Simulation summary

1. cubic PdSe2 (#205), (1 0 0) slab, d_slab = 12.6 Å: GGA-PBEsol electron work function 4.90 eV [expt.: PdSe2 (puckered pentagonal layered, Pbca): work function = 4.88 eV (film, 20 layers, Kelvin probe force microscopy)]
2. rhombohedral ordered Mg0.5Zn0.5Se (#166), (10-10) slab, d_slab = 5.5 Å: MACE-MPA-0 (machine-learned potential) E_surf 0.29 J m⁻²